DFT results

[r2SCAN+SOC] PtTe5 (space group Cmmm, #65) (remark: doubtful): density of states within about 0.4 eV of the Fermi level = 0.296 states/eV per atom
[PBEsol] CoFeMnTi (space group F-43m, #216): bulk modulus = 210 GPa
[r2SCAN] HCoO2 (space group R-3m): volume = 7.6 Å³ per atom [measured: HCoO2 (P63/mmc): volume = 7.77 Å³/atom (diffraction)]
[r2SCAN] Ga4Au2Sr3 (space group C2/m, #12): density of states within about 0.2 eV of the Fermi level = 0.471 states/eV per atom
[PBEsol+DMFT] Ni5Ge(100) (space group C2/m, #12), 3.7 Å thick film: largest lasting moment of a d shell in the paramagnet = 0.359 μB, largest instantaneous moment of a d shell = 1.008 μB, mass enhancement of the quasiparticles = 2.574
[SevenNet-l3i5 (machine-learned potential)] GaW3 (space group Pm-3n, #223): volume = 15.9 Å³ per atom
[r2SCAN+D4] Na2HOBr(010) (space group P21/m, #11), 5.6 Å thick film: surface energy = 0.45 J/m²
[r2SCAN] Zn2CdMgTe4 (space group I-4, #82), gallium incorporated on the zinc sublattice (Ga_Zn) (site 1 of 2), 1 out of 8: lattice constant a = 6.357 Å, lattice constant c = 12.60 Å, mean distance from the doped site to its 4 nearest neighbours = 2.795 Å, change in volume per atom = 1.256 %
[PBEsol] Ni3Sn-type AlLa3(0001), 10.7 Å thick film: density of states within about 0.2 eV of the Fermi level = 1.091 states/eV per atom
[MS-PBEl] InGaS3 (space group P61), Ir substituting for In, 1 in 6 (remark: doubtful): theoretical widest gap near the Fermi level = 0.542 eV [measured: undoped InGaS3 (P61): band gap = 2.73 eV (imaging spectroscopic ellipsometry)]
[HISS] CsBr3(001) (space group Pnma, #62), 14.3 Å thick film (remark: doubtful: it includes the strain energy of another functional's geometry): surface energy = 0.06 J/m²
[r2SCAN+D3(BJ)] PtNa2I6 (space group R-3, #148): volume = 34.8 Å³ per atom